First-principles data

| compound | space group | case | experimental value | theory | remark | result |
|---|---|---|---|---|---|---|
| CaGeO₃ perovskite | #62 | H_O (5-fold site), 1 in every 24 substituted | - | HSE06 hybrid DFT | - | calculated maximum gap around the Fermi energy 3.748 eV; calculated energy gap between occupied and unoccupied states 0.000 eV |
| Y₂I₃ | #12 | neutral V_Y (9-fold site), calculated in a cell of 30 atoms | - | MS0 | - | calculated maximum gap around the Fermi energy 0.422 eV; calculated energy gap between occupied and unoccupied states 0.087 eV |
| Fr₂ZnSe₂ | #72 | neutral V_Se, calculated in a cell of 30 atoms | - | HSE06 hybrid DFT | - | calculated maximum gap around the Fermi energy 1.701 eV; calculated energy gap between occupied and unoccupied states 1.701 eV |
| MgZn₂SeTe₂ | #156 | As_Te (next to 3 Mg and 1 Zn), 1 in every 18 substituted | - | r²SCAN+D4 | - | calculated maximum gap around the Fermi energy 0.973 eV; calculated energy gap between occupied and unoccupied states 0.000 eV |
| CsRbLi4As2 | Pmm2 | - | - | HSE06 hybrid DFT | - | calculated maximum gap around the Fermi energy 1.247 eV; calculated energy gap between occupied and unoccupied states 1.247 eV |
| WMoS₂Se₂ | #25 | neutral V_S (next to 1 Mo and 2 W), calculated in a cell of 24 atoms | WMoS2Se2 (alloy, P63/mmc): optical gap 1.74 eV (nanostructure, UV-Vis absorbance) | HSE06 hybrid DFT | - | calculated maximum gap around the Fermi energy 0.597 eV; calculated energy gap between occupied and unoccupied states 0.597 eV |
| 2H-YCuO₂ | - | Ni_Cu, 1 in every 8 substituted | undoped YCuO2 (phase not stated): optical gap 3.5 eV | r²SCAN0 | doubtful | calculated maximum gap around the Fermi energy 3.260 eV |
| HgZn₂Se₂Te | #156 | Al_Zn (next to 4 Se), 1 in every 8 substituted | - | r2SCAN meta-GGA | - | calculated maximum gap around the Fermi energy 0.324 eV; calculated energy gap between occupied and unoccupied states 0.000 eV |
| baddeleyite-type TiO₂ | - | - | TiO2 (phase not stated): band gap 3.05 eV (above 800 K) | r2SCAN meta-GGA | - | calculated maximum gap around the Fermi energy 2.698 eV; calculated energy gap between occupied and unoccupied states 2.698 eV |
| CaMgS2O8 | P-3m1 | Cu substituting for Mg, 1 in 6 | - | HSE06 hybrid DFT | - | calculated maximum gap around the Fermi energy 4.341 eV; calculated energy gap between occupied and unoccupied states 3.371 eV; total spin moment per cell 1 μ_B; highest spin moment of any atom 0.861 μ_B |
| keatite (SiO2) | P43212 | Ag substituting for Si (site 1 of 2), 1 in 12 | undoped SiO2 (amorphous, fused silica): band gap 9.0 eV (298 K) | HSE06 hybrid DFT | - | calculated maximum gap around the Fermi energy 3.979 eV; calculated energy gap between occupied and unoccupied states 1.416 eV; total spin moment per cell 1 μ_B; highest spin moment of any atom 0.318 μ_B |
| RbSbS₂ | #2 | - | - | r²SCAN+rVV10 | - | calculated maximum gap around the Fermi energy 1.905 eV; calculated energy gap between occupied and unoccupied states 1.905 eV |